Calculated properties

1. Nb3C (C2/m): r2SCAN meta-GGA mean atomic volume 15.3 A^3/atom
2. ordered Ge0.25Si0.75 (P-6m2): r2SCAN meta-GGA mean atomic volume 20.7 A^3/atom
3. VBN2 (P6_3mc): r2SCAN meta-GGA mean atomic volume 7.4 A^3/atom
4. Ba3LaCuAs4 (Pc): r2SCAN meta-GGA mean atomic volume 31.7 A^3/atom
5. Cu5ScO4 (Pc): r2SCAN meta-GGA mean atomic volume 11.5 A^3/atom
6. CuHfVO5 (P21/c): r2SCAN meta-GGA mean atomic volume 13.1 A^3/atom
7. CaFeO2 (I41/amd): r²SCAN+U mean atomic volume 12.0 A^3/atom; vs experiment: CaFeO2 (P4/mmm): volume 12.69 Å³/atom (diffraction)
8. Mn3FeB2 (Fmm2): r2SCAN meta-GGA mean atomic volume 9.6 A^3/atom
9. AlNO4 (P-1): r²SCAN+rVV10 mean atomic volume 11.3 A^3/atom
10. Lu2Fe4GeSiC2 (Pmma): r2SCAN meta-GGA mean atomic volume 13.3 A^3/atom
11. SrAgAl (Pnnm): r2SCAN meta-GGA mean atomic volume 25.2 A^3/atom
12. Zr2Ir6B (Fm-3m): r2SCAN meta-GGA mean atomic volume 14.6 A^3/atom